Simulation summary

Task: estimate the HSE result for AlGaZnO4 (space group R3m, rhombohedral).
Answer: calculated band-gap energy 3.77 eV

Q: What does r²SCAN give for Rb4Pd3Ni3S8 (space group C2, monoclinic) ((001)-plane biaxial strain: +2%, cell clamped out of plane)?
A: The average nearest-neighbour interatomic distance is 2.530 Å, the minimum first-shell coordination distance d_min of Pd is 2.349 Å and the longest Pd bond length in the first coordination shell is 2.374 Å.

Measurements on unstrained La2O2Se (P-3m1) find a volume of 20.44 Å³/atom (diffraction).
Q: What does GGA-PBEsol give for La2O2Se (space group P-3m1, trigonal) (uniaxial strain ∥ [0001]: -1%)?
A: The volume per atom is 20.1 Å³ per atom.

Task: estimate the GFN1-xTB (tight binding) result for ordered Sn0.25Ge0.75 (space group P-4m2, tetragonal) (-1% (100) biaxial strain).
Answer: ΔE vs. the undeformed cell 1.784 meV atom⁻¹ and mean in-plane normal stress in the tension-positive convention -1.008 GPa

Q: What does LDA give for YInO3 (space group R32, rhombohedral) (remark: doubtful)?
A: The hole effective mass (harmonic mean over directions) is 2.215 m_0.

Q: What does PBE0@PBE give for ordered Cd0.25Zn0.75Te (space group P3m1, trigonal) (+2.4% (0001) biaxial strain)?
A: The calculated minimum direct band gap is 2.446 eV.

Q: What does GGA-PBEsol give for GeSi2O6 (space group C222, orthorhombic) (+2.4% (100) biaxial strain) (remark: doubtful)?
A: The hole effective mass (harmonic mean over directions) is 2.675 m_0.

Task: estimate the GGA-PBE result for Hf3CN2 (space group P2/m, monoclinic).
Answer: average DOS within approximately ±0.4 eV of the Fermi level 0.252 states/eV per atom

Task: estimate the PET-OMat-S (machine-learned potential) result for ordered Hf0.5Ti0.5O2 (space group P2/c, monoclinic) (+1.6% (001) biaxial strain).
Answer: ΔE vs. the undeformed cell 5.939 meV atom⁻¹ and mean in-plane normal stress in the tension-positive convention 5.110 GPa

Task: estimate the GGA-PBE result for Ti3Co3GeSi2 (space group P-62m, hexagonal).
Answer: net magnetization 0.02 μ_B/atom

Task: estimate the SCAN result for wurtzite BeTe (space group P63mc) (remark: doubtful: it includes the strain energy of another functional's geometry).
Answer: formation energy from the elements -0.45 eV per atom

Task: estimate the LDA result for TiSn2GeO8 (space group Cmm2) (on the lattice of HfSn2GeO8).
Answer: hole effective mass (harmonic mean over directions) 1.535 m_0

Q: What does GGA-PBEsol give for B1 CaTe ([001] axis strained by +2%, remaining dimensions unchanged)?
A: The average nearest-neighbour interatomic distance is 3.150 Å, the minimum first-shell coordination distance d_min of Ca is 3.150 Å and the longest Ca bond length in the first coordination shell is 3.213 Å.

Task: estimate the GGA-PBEsol result for Sc2V2PtCu (space group P4/mmm, tetragonal).
Answer: formation energy from the elements -0.13 eV per atom

Task: estimate the vdW-DF-cx result for NbMoV2O8 (space group Pmmm, orthorhombic).
Answer: net magnetization 0.31 μ_B/atom

Q: What does PBE+U give for MgNi2Al2O7 (space group C2/c)?
A: The net magnetization is 0.00 μ_B/atom.

Task: estimate the r2SCAN+rVV10 result for MgZn2O3 (space group Cm, monoclinic) (remark: doubtful: it includes the strain energy of another functional's geometry).
Answer: formation energy from the elements -2.10 eV per atom

Task: estimate the PET-OMat-S (machine-learned potential) result for TiPdNi2Si4 (space group Pm, monoclinic) (-2% (001) biaxial strain).
Answer: ΔE vs. the undeformed cell 5.824 meV atom⁻¹ and mean in-plane normal stress in the tension-positive convention -3.219 GPa

Q: What does PET-OMAD-S (machine-learned potential) give for Pt3Zn3AlSn (space group Amm2)?
A: The formation energy from the elements is -0.41 eV per atom.

Task: estimate the GFN1-xTB (tight binding) result for CSi11 (space group P3m1, trigonal).
Answer: volume per atom 20.1 Å³ per atom

Q: What does PET-OMAD-S (machine-learned potential) give for Sr6N2BiSb (space group Fm-3m, cubic)?
A: The incompressibility is 51 GPa.

In the lab, unstrained Sn (I4/mmm) shows a = 3.182, c = 5.831 Å (diffraction). In the lab, unstrained Sn (white tin (β, body-centred tetragonal), I41/amd) shows a density of 7.3 g/cm³.
Task: estimate the r²SCAN result for body-centered tetragonal Sn (space group I4/mmm, tetragonal) (-2.4% (110) biaxial strain).
Answer: unit cell dimension a 3.556 Å, lattice constant c 4.273 Å, theoretical density 7.310 g/cm³, average nearest-neighbour interatomic distance 3.240 Å, minimum first-shell coordination distance d_min of Sn 3.240 Å and longest Sn bond length in the first coordination shell 3.556 Å

Experiment gives Ti2N (P42/mnm) a density of 4.913 g/cm³ (X-ray density).
Task: estimate the GGA-PBE result for Ti2N (space group R-3m, rhombohedral).
Answer: theoretical density 4.829 g/cm³, average nearest-neighbour interatomic distance 2.077 Å, unit cell dimension a 3.021 Å, lattice constant c 14.32 Å and ⟨d⟩ from the Ti site to its 3 NNs 2.077 Å

Task: estimate the GGA-PBE result for MnZn5O6 (space group P3m1, trigonal) (uniaxial strain ∥ [11-20]: +1.5%).
Answer: volume per atom 12.7 Å³ per atom

Q: What does GGA-PBE give for LaScAl2O6 (space group P-3m1, trigonal)?
A: The incompressibility is 164 GPa.

Task: estimate the GGA-PBEsol result for W2HfSnSe8 (space group C2/m, monoclinic) (at the lattice parameters of W2HfSnS8).
Answer: average DOS within approximately ±0.4 eV of the Fermi level 0.426 states/eV per atom

Task: estimate the LDA result for CoPt2Ni (space group Pmmm, orthorhombic) (+3% (100) biaxial strain).
Answer: net magnetization 0.77 μ_B/atom

Q: What does GGA-PBE give for Li2MnF6 (space group P-31c)?
A: The calculated band-gap energy is 2.49 eV.

Q: What does r²SCAN give for AlB2As3 (space group P-6m2, hexagonal) (remark: doubtful: it includes the strain energy of another functional's geometry)?
A: The formation energy from the elements is 0.21 eV per atom.

As measured, CrTe (P63/mmc) has a = 3.981, c = 6.211 Å (NiAs type).
Q: What does r²SCAN give for NiAs-type CrTe (space group P63/mmc)?
A: The unit cell dimension a is 4.130 Å, the lattice constant c is 6.439 Å, the theoretical density is 6.271 g/cm³ and the average nearest-neighbour interatomic distance is 2.877 Å.

Experimentally, unstrained MnAu (distorted CsCl type, P4/mmm) has an ordered moment of 3.5 μB (for Mn).
Q: What does GGA-PBE give for CsCl-type MnAu (-3% (111) biaxial strain)?
A: The average DOS within approximately ±0.4 eV of the Fermi level is 0.586 states/eV per atom, the largest local spin magnetic moment μ_spin is 3.722 μ_B, the ΔE vs. the undeformed cell is 25.00 meV atom⁻¹ and the mean in-plane normal stress in the tension-positive convention is -8.323 GPa.

Task: estimate the AM05 result for ZrTi3Nb2N6 (space group P4/mmm, tetragonal) (uniaxial strain ∥ [100]: +4.5%).
Answer: average DOS within approximately ±0.4 eV of the Fermi level 0.465 states/eV per atom